In the lab, unstrained Ta3Au (Pm-3n) shows a volume of 17.78 Å³/atom (diffraction). With MACE-MPA-0 (machine-learned potential), we obtain for A15 Ta$_3$Au ((001) biaxial strain, ε = +1%) a mean atomic volume of 17.6 Å³/atom.

With N12, we obtain for weberite-type La$_3$TaO$_7$ (-1% strain applied along the [100] axis) a mean atomic volume of 14.6 Å³/atom.